DFT results

At the r²SCAN level, rhombohedral La₂GdAs₂ (R3̄m) shows a ρ of 6.11 g/cm3, a ΔE vs. competing phases of 93 meV/atom, an E_coh of 4.90 eV per atom and a DOS(E_F) of 0.44 per eV per atom.

As measured, K3AgO2 (P212121) has a volume of 21.24 Å³/atom (diffraction). According to r²SCAN, orthorhombic K₃AgO₂ (Ibam) has an average volume per atom of 20 Å³ per atom.

At the r2SCAN+rVV10 level, rhombohedral KSmS₂ (R3̄m) shows a ρ of 3.95 g/cm3 and a ΔE vs. competing phases of -179 meV/atom.

At the r2SCAN+rVV10 level, tetragonal KBr₂F (P4/mmm) shows an E_form of -1.5 eV per atom.

According to r²SCAN, orthorhombic La₂Ir₃Ge₅ (Ibam) has a ρ of 10.67 g/cm3, a ΔE vs. competing phases of -11 meV/atom, an E_coh of 5.70 eV per atom and a DOS(E_F) of 0.36 per eV per atom.

According to r²SCAN, rhombohedral Y₂Tc₃Os (R3̄m) has an average volume per atom of 18 Å³ per atom.

According to r2SCAN+U, cubic KNiCl₃ (Pm3̄m) has a theoretical electronic band gap of 2.5 eV.

As measured, AlP (zincblende, F-43m) has a band gap of 2.45 eV (298 K, indirect). According to HSE06, wurtzite AlP (P6₃mc) has a theoretical electronic band gap of 2.7 eV.

According to r²SCAN, Pt3AgZn4 (I4/mmm) has a G of 63 GPa and a Young's modulus (Y) of 170 GPa.

At the HSE06 level, orthorhombic Cs₂SiAs₂ (Ibam) shows a theoretical direct gap E_g^dir of 2.23 eV.

Measurements on K2SnBr6 (phase not stated) find a density of 3.783 g/cm³. According to r²SCAN, cubic K2SnBr6 (Fm-3m) has a ρ of 3.72 g/cm3, a ΔE vs. competing phases of 16 meV/atom and an E_coh of 2.79 eV per atom.

At the PBE level, monoclinic Mn₇B₈ (Cm) shows a theoretical electronic band gap of 0.0 eV.

At the HSE06 level, monoclinic BaCoMnOSe₂ (P2₁/m) shows a theoretical direct gap E_g^dir of 3.34 eV.

At the r²SCAN level, monoclinic LiAlSeBr₂ (Cc) shows an electronic dielectric permittivity ε_el (r2SCAN meta-GGA) of 3.38.

At the r²SCAN level, CaGeF6 (Fm-3m) shows a ρ of 2.85 g/cm3, a ΔE vs. competing phases of 7 meV/atom and an E_coh of 4.70 eV per atom.

At the HSE06 level, AgAuSnTe3 (Cc) shows an E_form of -0.2 eV per atom.